DFT results

PET-OMAD-S (machine-learned potential) gives SrCu2SiAs (I4mm) (remark: without LO-TO splitting) a highest phonon wavenumber at q = 0 (without LO–TO splitting) of 326 cm-1.
hybrid DFT (HSE06) predicts that AgO (P42/mmc) (remark: without LO-TO splitting) has a highest phonon wavenumber at q = 0 (without LO–TO splitting) of 450 cm-1.
DFT-PBEsol gives NiAs-type MgTe (P63/mmc) (-1.5% biaxial strain in the (11-20) plane) (remark: without LO-TO splitting) a highest phonon wavenumber at q = 0 (without LO–TO splitting) of 314 cm-1.
HSE12 predicts that ScTiAuGa (P4mm) (remark: without LO-TO splitting) has a highest phonon wavenumber at q = 0 (without LO–TO splitting) of 228 cm-1.
DFT-PBEsol predicts that PbSnZn2Te4 (I-4) (remark: without LO-TO splitting) has a highest phonon wavenumber at q = 0 (without LO–TO splitting) of 173 cm-1.
PET-OMAD-S (machine-learned potential) gives wurtzite BP ((11-20) biaxial strain, ε = +2.25%) (remark: without LO-TO splitting) a highest phonon wavenumber at q = 0 (without LO–TO splitting) of 772 cm-1. Experimentally, unstrained BP (zinc blende, F-43m) has a highest zone-centre phonon of 794 cm⁻¹ (300 K, Raman scattering).
DFT-PBEsol predicts that Ga4Al2AsSb5 (P3m1) (remark: without LO-TO splitting) has a highest phonon wavenumber at q = 0 (without LO–TO splitting) of 326 cm-1.
PET-OMat-S (machine-learned potential) gives HfNbCSb (P63mc) (remark: without LO-TO splitting) a highest phonon wavenumber at q = 0 (without LO–TO splitting) of 575 cm-1.
DFT (r2SCAN) predicts that Sr2Cd4AlInSi2 (C2) (remark: without LO-TO splitting) has a highest phonon wavenumber at q = 0 (without LO–TO splitting) of 311 cm-1.
DFT-PBEsol predicts that WMoTaC3 (P-6) (on the lattice of WMoCrC3) (remark: without LO-TO splitting) has a highest phonon wavenumber at q = 0 (without LO–TO splitting) of 749 cm-1.
rVV10 predicts that NbReS3Se (P3m1) (remark: without LO-TO splitting) has a highest phonon wavenumber at q = 0 (without LO–TO splitting) of 384 cm-1.
PET-OMAD-S (machine-learned potential) predicts that Zr2CSi (P63/mmc) (remark: without LO-TO splitting) has a highest phonon wavenumber at q = 0 (without LO–TO splitting) of 578 cm-1.
HISS gives BaAgSn3 (I4mm) (remark: without LO-TO splitting) a highest phonon wavenumber at q = 0 (without LO–TO splitting) of 169 cm-1.
PET-OMAD-S (machine-learned potential) gives RuAl2 (I4/mmm) (ε_[001] = +1.5%, uniaxial) (remark: without LO-TO splitting) a highest phonon wavenumber at q = 0 (without LO–TO splitting) of 418 cm-1.
DFT-PBEsol gives FePtNi10 (C2/m) (ε = -2.4% along [010], all other strain components zero) (remark: without LO-TO splitting) a highest phonon wavenumber at q = 0 (without LO–TO splitting) of 317 cm-1.
DFT-PBEsol gives TiPd2 (I4/mmm) (remark: without LO-TO splitting) a highest phonon wavenumber at q = 0 (without LO–TO splitting) of 214 cm-1.